First-principles data

spinel Al2CdS4 [Fd-3m, no. 227] by HSE06@PBE => calculated direct band gap 3.525 eV [measured: Al2CdS4 (I-4): optical gap 3.94 eV (assuming a direct transition, at 85 K, from optical transmittance and reflectance, on a single crystal)]
cubic CaF2 [Fm-3m, no. 225], -3% biaxial strain in the (001) plane, other dimensions held by hybrid DFT (HSE06) => calculated direct band gap 10.07 eV [measured: unstrained CaF2 (Fm-3m): smallest direct gap 12.1 eV (far-UV reflectance)]
orthorhombic SiGe [Pmma, no. 51], -0.5% biaxial strain in the (001) plane by hybrid DFT (HSE06) => calculated direct band gap 1.214 eV
rock-salt SrO [Fm-3m], -0.5% biaxial strain in the (111) plane by HSE06@PBE => calculated direct band gap 5.081 eV [measured: unstrained SrO (NaCl type, Fm-3m): smallest direct gap 5.79 eV (single crystal, 2 K, direct gap at X point)]
Ga2AlN3 [I-4m2], on the lattice of In2AlN3 by GW (G₀W₀@PBE) => calculated direct band gap 1.875 eV [measured: Ga2AlN3 (alloy, P63mc): band gap 4.09 eV (film, photoluminescence peak)]
vacancy-ordered double perovskite Rb2SnBr6 [Fm-3m] by HSE06@PBE => calculated direct band gap 2.301 eV
zinc-blende ZnSe by HSEsol => calculated direct band gap 2.383 eV [measured: band gap 2.8 eV (0 K)]
löllingite (FeAs2), at 5 GPa by rev-vdW-DF2 => calculated direct band gap 0.505 eV
wurtzite ZnO [P6_3mc, no. 186] by GW (G₀W₀@PBE) => calculated direct band gap 2.041 eV [measured: band gap 3.2 eV (bulk)]
galena (PbS), +1.5% biaxial strain in the (111) plane by DFT (r2SCAN) => calculated direct band gap 0.714 eV [measured: unstrained PbS (rocksalt, Fm-3m): smallest direct gap 0.41 eV (300 K, direct)]
tetragonal CdAs2 [I4_122, no. 98], at 1.5 GPa by DFT (PBEsol) => calculated direct band gap 0.816 eV
3C-SiC [F-43m] by GFN1-xTB (tight binding) => calculated direct band gap 3.830 eV [measured: smallest direct gap 6.0 eV (3C, 298 K)]